Task: estimate the HISS result for AsB$_3$In$_3$P$_5$ in No. 156 (remark: doubtful: the average over energy may be far from the value at the Fermi level itself, and can even change the other way).
Answer: density of states N(E) averaged over approximately E$_F$ ± 0.4 eV 0.015 states/eV per atom

Q: What does DFT-PBEsol give for Sc at the Cu position (Sc$_{Cu}$) in AlCuPt$_2$ in No. 123 (1 out of 8)?
A: The density of states N(E) averaged over approximately E$_F$ ± 0.4 eV is 0.258 states/eV per atom.

Q: What does HSEsol give for a neutral vacancy on the Ge sublattice (V$_{Ge}$) (site 3 of 3) in Ge$_4$InLa$_2$Pt$_3$ in No. 115 (30 atoms per supercell)?
A: The density of states N(E) averaged over approximately E$_F$ ± 0.4 eV is 0.321 states/eV per atom.

Task: estimate the DFT-r2SCAN result for Ir$_4$Mg$_3$Zr in No. 229.
Answer: density of states N(E) averaged over approximately E$_F$ ± 0.4 eV 0.313 states/eV per atom

Q: What does rVV10 give for C$_3$NbSe$_6$Ta$_5$ in No. 8?
A: The density of states N(E) averaged over approximately E$_F$ ± 0.4 eV is 0.245 states/eV per atom and the ΔE$_{mix}$ vs. R$\bar{3}$m Nb$_2$CSe$_2$ and R$\bar{3}$m Ta$_2$CSe$_2$ is -1.840 meV/atom.

Q: What does r2SCAN+SOC give for Ca$_3$Ga$_3$PtSn$_2$ in No. 157?
A: The density of states N(E) averaged over approximately E$_F$ ± 0.4 eV is 0.337 states/eV per atom.

Q: What does r2SCAN+SOC give for neutral interstitial Zr (Zr$_{i}$) in CHfSZr in No. 186 (32 atoms per supercell)?
A: The density of states N(E) averaged over approximately E$_F$ ± 0.4 eV is 0.298 states/eV per atom.

Q: What does DFT-PBEsol give for a neutral vacancy on the Ca sublattice (V$_{Ca}$) (next to 2 Au and 5 Ga) in AuCa$_4$Ga$_3$ in No. 25 (32 atoms per supercell)?
A: The density of states N(E) averaged over approximately E$_F$ ± 0.4 eV is 0.646 states/eV per atom.

Q: What does DFT-PBEsol give for a freestanding sheet of Hf$_2$Se$_2$Te$_4$Ti?
A: The density of states N(E) averaged over approximately E$_F$ ± 0.4 eV is 0.296 states/eV per atom.

Task: estimate the HSEsol result for Bi at the Al position in AlNbRu2 in Fm-3m (1/8 substitution).
Answer: density of states N(E) averaged over approximately E$_F$ ± 0.4 eV 0.436 states/eV per atom

Q: What does mBEEF give for Zn at the Al position (Zn$_{Al}$) (11-fold site) in Al$_5$PdZr in No. 123 (1 out of 20)?
A: The density of states N(E) averaged over approximately E$_F$ ± 0.4 eV is 0.350 states/eV per atom.

Task: estimate the DFT-r2SCAN result for Cd at the Ag position (Cd$_{Ag}$) (4-fold site) in Ag$_3$Al$_4$Sr$_2$Zn in No. 21 (1 out of 9).
Answer: density of states N(E) averaged over approximately E$_F$ ± 0.4 eV 0.427 states/eV per atom

Task: estimate the DFT (LDA) result for Cd substituting for Ru in B2 RuAl in Pm-3m (1 in 16).
Answer: density of states N(E) averaged over approximately E$_F$ ± 0.4 eV 0.699 states/eV per atom

Task: estimate the DFT-HSE06 result for GaPd$_2$Sc$_6$Sn$_3$ in No. 107.
Answer: density of states N(E) averaged over approximately E$_F$ ± 0.4 eV 0.532 states/eV per atom and ΔE$_{mix}$ vs. P4/mmm Sc$_3$PdGa$_2$ and P4/mmm Sc$_3$PdSn$_2$ 9.956 meV/atom

Task: estimate the DFT-HSE06 result for a neutral vacancy on the Ru sublattice (V$_{Ru}$) in BaRuY$_3$ in No. 194 (30 atoms per supercell).
Answer: density of states N(E) averaged over approximately E$_F$ ± 0.4 eV 0.846 states/eV per atom

Task: estimate the optB88-vdW result for Ag at the Au position (Ag$_{Au}$) in Au$_2$SbY$_5$ in No. 140 (1 out of 8).
Answer: density of states N(E) averaged over approximately E$_F$ ± 0.4 eV 0.935 states/eV per atom

Q: What does r2SCAN+SOC give for Ge$_4$Ir$_3$La$_2$Mg in No. 115?
A: The density of states N(E) averaged over approximately E$_F$ ± 0.4 eV is 0.540 states/eV per atom.

Task: estimate the AM05 result for Zr substituting for Nb in Nb4O5 in P42/nmc (1 in 16).
Answer: density of states N(E) averaged over approximately E$_F$ ± 0.4 eV 0.325 states/eV per atom

Q: What does r2SCAN+rVV10 give for CuIr$_3$La$_2$P$_4$ in No. 21?
A: The density of states N(E) averaged over approximately E$_F$ ± 0.4 eV is 0.412 states/eV per atom.

Task: estimate the GAM result for Cd substituting for In in Pd2ZnIn in P4/mmm (1 in 8).
Answer: density of states N(E) averaged over approximately E$_F$ ± 0.4 eV 0.368 states/eV per atom

Task: estimate the r2SCAN+D3(BJ) result for a neutral vacancy on the Se sublattice (V$_{Se}$) (next to 2 Ti and 1 Zr) in Se$_4$TiZr in No. 12 (36 atoms per supercell).
Answer: density of states N(E) averaged over approximately E$_F$ ± 0.4 eV 0.395 states/eV per atom

Experiment gives CePd2Al3 (P6/mmm) an ordered moment of 0.38 μB (for Ce, neutron diffraction).
Task: estimate the DFT-r2SCAN result for CePd2Al3 in P6/mmm.
Answer: density of states N(E) averaged over approximately E$_F$ ± 0.4 eV 0.925 states/eV per atom, spin polarization ratio near the Fermi energy 48.30 % and maximum local spin moment 0.707 μ_B

Task: estimate the HSE12s result for Li at the Pt position (Li$_{Pt}$) (next to 11 Pt and 1 Ti) in Pt$_8$Ti in No. 139 (6.25% Li-doped).
Answer: density of states N(E) averaged over approximately E$_F$ ± 0.4 eV 0.539 states/eV per atom

Task: estimate the DFT-HSE06 result for a neutral Si-on-Mn antisite (Si$_{Mn}$) in BLaMn$_2$Si$_2$ in No. 123 (24 atoms per supercell).
Answer: density of states N(E) averaged over approximately E$_F$ ± 0.4 eV 0.267 states/eV per atom, spin polarization ratio near the Fermi energy -3.48 %, cell spin magnetic moment 18.78 μ_B and maximum local spin moment 2.993 μ_B